First-principles data

When MgTe (P63mc) is measured, the volume is 33.00 Å³/atom (diffraction). Calculations on wurtzite MgTe with PW91 yield a volume of 35.0 Å³ per atom.

When Pb2Pd (I4/mcm) is measured, the volume is 22.95 Å³/atom (diffraction). Calculations on tetragonal Pb$_{2}$Pd [I4/mcm] with PET-OMAD-S (machine-learned potential) yield a volume of 23.0 Å³ per atom.

With MACE-MPA-0 (machine-learned potential), we obtain for trigonal SnMgN$_{2}$ [P3m1] a volume of 14.5 Å³ per atom.

Calculations on In4As3P [P-43m] with GFN1-xTB (tight binding) yield a volume of 27.7 Å³ per atom.

Experimentally, ZrSi2 (Cmcm) has a volume of 16.71 Å³/atom (diffraction). Calculations on monoclinic ZrSi$_{2}$ [P2$_{1}$/m] with PBEsol yield a volume of 16.3 Å³ per atom.

Measurements on TiSe2 (P-3m1) find a volume of 21.60 Å³/atom (diffraction). Calculations on 1T-TiSe$_{2}$ with LDA yield a volume of 20.1 Å³ per atom.

With PBEsol, we obtain for monoclinic ordered In$_{0.75}$Ga$_{0.25}$N [Pm] a volume of 14.4 Å³ per atom.

With PBE, we obtain for tetragonal ordered Rb$_{0.5}$K$_{0.5}$CdCl$_{3}$ [P4/mmm] a volume of 29.0 Å³ per atom.

With PBEsol, we obtain for FeNiGe2 [Pmn21] a volume of 12.8 Å³ per atom.

In the lab, NbLaO4 (C2/c) shows a volume of 13.95 Å³/atom (diffraction). Calculations on t-NbLaO$_{4}$ with PBE yield a volume of 14.5 Å³ per atom.

With PBE, we obtain for hexagonal CuBaP [P6$_{3}$/mmc] a volume of 23.6 Å³ per atom.

As measured, WN (P-6m2) has a volume of 10.23 Å³/atom (diffraction). With PBE, we obtain for hexagonal WN [P$\bar{6}$m2] a volume of 10.4 Å³ per atom.